monoclinic lead hafnium zirconium sulfide Pb4HfZr3S12 (Pm, no. 6) was studied in LDA, where its computed band gap equals 1.21 eV.
HfSe2 (R-3m) was studied in HSE12s, where its computed band gap equals 1.03 eV. In the lab, HfSe2 (1T octahedral layered, P-3m1) shows a band gap of 1.13 eV.